Task: estimate the DFT-LDA result for Ag2Pd3Zn (space group P4/mmm).
Answer: volume per atom 14.4 A^3/atom

Task: estimate the HISS result for hexagonal Cu1 Se2 V1 (space group P6<sub>3</sub>mc, #186) (remark: doubtful: the run may have ended in a false, metastable or unconverged electronic or spin state).
Answer: volume per atom 17.6 A^3/atom

Task: estimate the HSE06+D3(BJ) result for trigonal Pt2 S2 Se4 Ti1 (space group P3m1, #156) (at 4 GPa).
Answer: volume per atom 18.1 A^3/atom

Q: What does Stillinger-Weber (force field) give for monoclinic ordered HgS<sub>0.75</sub>Te<sub>0.125</sub>Se<sub>0.125</sub> (space group Pm, #6)?
A: The volume per atom is 26.4 A^3/atom.

Task: estimate the DFT (PBEsol) result for tetragonal ordered Cs<sub>0.25</sub>K<sub>0.25</sub>Rb<sub>0.5</sub>MgBi (space group I4mm, #107).
Answer: volume per atom 35.3 A^3/atom

Task: estimate the PET-OMAD-S (machine-learned potential) result for monoclinic N3 Nb4 Ti2 (space group Cm, #8).
Answer: volume per atom 12.8 A^3/atom

Q: What does optB88-vdW give for orthorhombic Al5 Pt1 Ti2 (space group Cmmm, #65)?
A: The volume per atom is 15.4 A^3/atom.

Q: What does DFT (PBEsol) give for cubic B1 In3 N4 (space group P-43m, #215) (at 6 GPa)?
A: The volume per atom is 12.0 A^3/atom.

Task: estimate the optB88-vdW result for rhombohedral Ba1 Bi2 O6 Zr1 (space group R-3, #148).
Answer: volume per atom 17.5 A^3/atom

Q: What does vdW-DF2 give for Cs2TiF6 (space group Fm-3m)?
A: The volume per atom is 21.3 A^3/atom.
In experiments on Cs2TiF6 (P-3m1), the volume is 18.59 Å³/atom (295 K, diffraction).

Q: What does SevenNet-l3i5 (machine-learned potential) give for orthorhombic Au1 Rh2 Zn3 (space group Cmmm, #65)?
A: The volume per atom is 14.6 A^3/atom.

Q: What does DFT (PBEsol) give for tetragonal ordered CaS<sub>0.2</sub>Te<sub>0.8</sub> (space group I-4m2, #119)?
A: The volume per atom is 36.8 A^3/atom.

Task: estimate the rigid-ion Morse (force field) result for rhombohedral O4 Sc2 Zn1 (space group R3m, #160) (at 8 GPa).
Answer: volume per atom 11.9 A^3/atom

Task: estimate the BEEF-vdW result for orthorhombic Ag1 Ni2 Pd1 Sn2 (space group Cmmm, #65).
Answer: volume per atom 18.9 A^3/atom

Task: estimate the DFT (PBEsol) result for PbSi3C3Sn (space group Pm) (+1% biaxial strain in the (001) plane).
Answer: volume per atom 15.9 A^3/atom

Task: estimate the HSE06 hybrid DFT result for tetragonal Sn1 Te4 Zn2 (space group P-42m, #111).
Answer: volume per atom 32.4 A^3/atom

Q: What does vdW-DF give for orthorhombic Sc1 Ta5 (space group Cmmm, #65)?
A: The volume per atom is 19.4 A^3/atom.

Q: What does DFT (PBEsol) give for cubic F1 Na3 Te1 (space group Pm-3m, #221) (at 6 GPa)?
A: The volume per atom is 17.7 A^3/atom.

Q: What does PET-OMat-S (machine-learned potential) give for CsMgSbCl6 (space group P312)?
A: The volume per atom is 35.1 A^3/atom.

Q: What does PET-MAD-S 1.6 (machine-learned potential) give for chalcopyrite magnesium silicon phosphide (space group I-42d, #122) (-1.5% uniaxial strain along [001])?
A: The volume per atom is 20.9 A^3/atom.
In experiments on unstrained MgSiP2 (I-42d), the volume is 20.65 Å³/atom (diffraction).

Q: What does r2SCAN+rVV10 give for tetragonal Ag2 Cd1 Se4 (space group I4<sub>1</sub>/a, #88) (at 4 GPa) (remark: doubtful: the cell's symmetry or starting geometry may have kept it from a lower structure)?
A: The volume per atom is 21.3 A^3/atom.

Q: What does rev-vdW-DF2 give for cubic Al1 Ge1 Ni1 (space group F-43m, #216) (+1.6% uniaxial strain along [110])?
A: The volume per atom is 15.2 A^3/atom.

Q: What does optPBE-vdW give for SnHfSi2O7 (space group C2)?
A: The volume per atom is 13.0 A^3/atom.

Q: What does MACE-MPA-0 (machine-learned potential) give for cubic Li1 Ni1 Si1 Y1 (space group F-43m, #216)?
A: The volume per atom is 15.3 A^3/atom.

Q: What does r2SCAN meta-GGA give for cubic Co1 Fe1 Ga1 V1 (space group F-43m, #216) (+1.6% biaxial strain in the (001) plane) (remark: doubtful)?
A: The volume per atom is 11.7 A^3/atom.

Q: What does MS-PBEl give for rock-salt ZrC (space group Fm-3m) (+3% biaxial strain in the (110) plane)?
A: The volume per atom is 13.7 A^3/atom.
As measured, unstrained ZrC (Fm-3m) has a volume of 12.98 Å³/atom (298 K, diffraction).

Q: What does r2SCAN+rVV10 give for SrLaNi4 (space group F-43m)?
A: The volume per atom is 16.1 A^3/atom.

Q: What does PET-OMat-S (machine-learned potential) give for tetragonal Hg1 Na2 Se2 (space group I4/mmm, #139) (+0.8% biaxial strain in the (001) plane)?
A: The volume per atom is 31.1 A^3/atom.

Task: estimate the HSE06 hybrid DFT result for rhombohedral Pb1 Sn1 (space group R-3m, #166) (-1% uniaxial strain along [1-100]).
Answer: volume per atom 38.3 A^3/atom

Task: estimate the DFT (PBEsol) result for rhombohedral Ca1 O3 Ta1 (space group R3c, #161).
Answer: volume per atom 12.3 A^3/atom

Q: What does PET-MAD-S 1.6 (machine-learned potential) give for cubic Ir1 V3 (space group Fm-3m, #225)?
A: The volume per atom is 13.4 A^3/atom.
Experimentally, Ir1 V3 (Pm-3n) has a volume of 13.70 Å³/atom (diffraction).

Task: estimate the r2SCAN meta-GGA result for scheelite-type calcium molybdate (space group I4<sub>1</sub>/a, #88).
Answer: volume per atom 13.0 A^3/atom
In the lab, CaMoO4 (I41/a) shows a volume of 12.98 Å³/atom (diffraction).